Calculated properties

rVV10 gives C4H8N2O2Se in P-1 (remark: doubtful) a directionally averaged hole effective mass (harmonic mean) of 3.342 m₀.
PBEsol predicts that ordered Sn0.5Si2.5N4 in Pm ([010]–[001] shear strain: +2.25%) has an onset energy of strong light absorption (abs. coeff. 10/μm) of 4.254 eV, a R at 589 nm of 14.96 %, a refractive index at 589 nm of 2.262, an optical extinction coefficient at a wavelength of 589 nm of 0.000, a refractive index at 193 nm of 2.760 and an optical extinction coefficient at a wavelength of 193 nm of 0.763.
rev-vdW-DF2 gives ordered InSe0.5S0.5 in P-6m2 an electron band mass of 0.09 m₀.
HSE06+D3 gives CO2 in P42/mnm (under an applied pressure of 1 GPa) (remark: doubtful: two programs disagree under rVV10) a directionally averaged hole effective mass (harmonic mean) of 2.849 m₀.
PBEsol gives CsBiSSe in R3m a formation energy per atom of -0.80 eV atom⁻¹.
GLLB-SC gives chalcopyrite CuGaTe2 (under uniaxial strain of -0.5% in the [110] direction) a directionally averaged hole effective mass (harmonic mean) of 0.161 m₀. In experiments on CuGaTe2 (I-42d), the hole mass is 0.65 m_e (powder, doped, 300 K, density-of-states mass from measured Seebeck and Hall data).
mBEEF gives AlBiSiS in P3m1 an electron band mass of 0.23 m₀.
PET-OMat-S (machine-learned potential) predicts that Y4FeZn3 in P4/mmm (remark: without LO-TO splitting) has a highest phonon wavenumber at q = 0 (without LO–TO splitting) of 157 1/cm.
r²SCAN predicts that Ag7Co3 in C2/m has a density ρ of 9.984 g/cc, an avg. NN distance rNN of 2.665 angstrom, a lattice parameter a of 9.481 angstrom, a b-axis length of 2.874 angstrom, a lattice parameter c of 11.48 angstrom and a conventional-cell β of 97.69 °.
PET-OMat-S (machine-learned potential) gives SrMn2F6 in P-31m an elastic stiffness constant C44 of 33.55 GPa, a Voigt-Reuss-Hill Poisson ratio ν_VRH of 0.327, a speed of sound (longitudinal, polycrystalline) of 5.019 km s⁻¹, a polycrystalline transverse sound velocity of 2.542 km s⁻¹ and a Debye temperature (elastic) of 337.4 K.
PBEsol predicts that D022 VPt3 in I4/mmm (spins alternating (110) planes) has a volume of 14.4 A^3/atom. Experimentally, VPt3 (I4/mmm) has a volume of 14.58 Å³/atom (diffraction).
r²SCAN+D4 predicts that GaB3N4 in Imm2 (under an applied pressure of 8 GPa) has an electron band mass of 0.40 m₀.
SevenNet-0 (machine-learned potential) predicts that VMo3 in Fm-3m (at 5 GPa) has a volume of 15.0 A^3/atom.
PBEsol gives Ag3AsO4 in P-43n (under an applied pressure of 2 GPa) a computed bandgap of 0.00 eV. When Ag3AsO4 (P-43n) at ambient pressure is measured, the band gap is 1.6 eV (powder).
r²SCAN predicts that MoCu in Pmma has a density of states within about 0.2 eV of the Fermi energy of 0.684 states/eV per atom and an avg. Fermi velocity vF of 3.951 10⁵ m/s.
r²SCAN gives ordered ZnS0.25Se0.75 in Pmn21 a computed bandgap of 2.12 eV.
LDA predicts that Y2FeC in Immm (spins alternating (110) planes) (remark: doubtful: it includes the strain energy of another functional's geometry) has an energy relative to the ferromagnetically initialized state of 24.29 meV per Fe atom.
LDA predicts that IrCo3 in P-6m2 (remark: not the ground state) has an avg. Fermi velocity vF of 2.602 10⁵ m/s, a spin polarization around the Fermi energy of 3.99 % and a highest spin magnetic moment among all atomic sites of 1.637 μB.
PBEsol predicts that SmTi2GaN in P4/mmm (under an applied pressure of 3 GPa) has a net spin moment of 1.25 μB/atom.
AM05 predicts that Sc2CoAl4Ge2 in I4/mmm (-3.6% biaxial strain in the (100) plane) has a density of states within about 0.2 eV of the Fermi energy of 0.283 states/eV per atom.
HSE06 gives SrNi2Si2 in I4/mmm a volume of 16.8 A^3/atom.
HSE06 gives MgCdSeTe in R3m (biaxial ε∥ = +1%, (10-10) plane) a computed Eg (direct) of 1.697 eV, an energy relative to the unstrained structure of 1.151 meV/atom and a mean in-plane normal stress in the tension-positive convention of 0.662 GPa.
r²SCAN+SOC gives TiAuAl in P63/mmc (biaxial ε∥ = +1.5%, (10-10) plane) a volume of 16.4 A^3/atom.
HSE06 predicts that CaAuP in P-6m2 has a density of states within about 0.2 eV of the Fermi energy of 0.151 states/eV per atom.
vdW-DF-cx predicts that BAl3N2P2 in P3m1 has a density of states within about 0.2 eV of the Fermi energy of 0.141 states/eV per atom.
PBEsol predicts that Cd2Zn2S3Se in P3m1 has an elastic stiffness constant C13 of 44.61 GPa, an elastic stiffness constant C33 of 119.7 GPa, an elastic stiffness constant C44 of 18.75 GPa, a Voigt-Reuss-Hill Poisson ratio ν_VRH of 0.346, a speed of sound (longitudinal, polycrystalline) of 4.425 km s⁻¹ and a polycrystalline transverse sound velocity of 2.148 km s⁻¹.
r²SCAN predicts that TiAgNiGa in F-43m has a density of states within about 0.2 eV of the Fermi energy of 0.483 states/eV per atom, an avg. Fermi velocity vF of 3.547 10⁵ m/s, a GH of 25.52 GPa, a Young's modulus (Voigt–Reuss–Hill average) of 72.49 GPa, an elastic stiffness constant C11 of 157.2 GPa and an elastic stiffness constant C12 of 149.5 GPa.
HSE06 gives MnHgTe2 in R-3m (up-up-down-down spin configuration) a net spin moment of 0.00 μB/atom.
r²SCAN predicts that Pd3Sn in Fm-3m has a density of states within about 0.2 eV of the Fermi energy of 0.401 states/eV per atom and an avg. Fermi velocity vF of 8.775 10⁵ m/s.
rev-vdW-DF2 gives 1T-HfSe2 a volume of 24.8 A^3/atom.
TM predicts that ordered Sn0.625Ge0.375O in I4mm has an onset energy of strong light absorption (abs. coeff. 10/μm) of 2.354 eV, a R at 589 nm of 30.54 %, a refractive index at 589 nm of 3.465, an optical extinction coefficient at a wavelength of 589 nm of 0.142, a refractive index at 193 nm of 1.558 and an optical extinction coefficient at a wavelength of 193 nm of 1.187.
r²SCAN predicts that NiRu3Co2 in Amm2 (+4.5% biaxial strain in (100), no Poisson relaxation) has a density of states within about 0.2 eV of the Fermi energy of 1.161 states/eV per atom, a spin polarization around the Fermi energy of -8.43 %, a highest spin magnetic moment among all atomic sites of 1.991 μB, an energy relative to the unstrained structure of 77.88 meV/atom and a mean in-plane normal stress in the tension-positive convention of 19.89 GPa.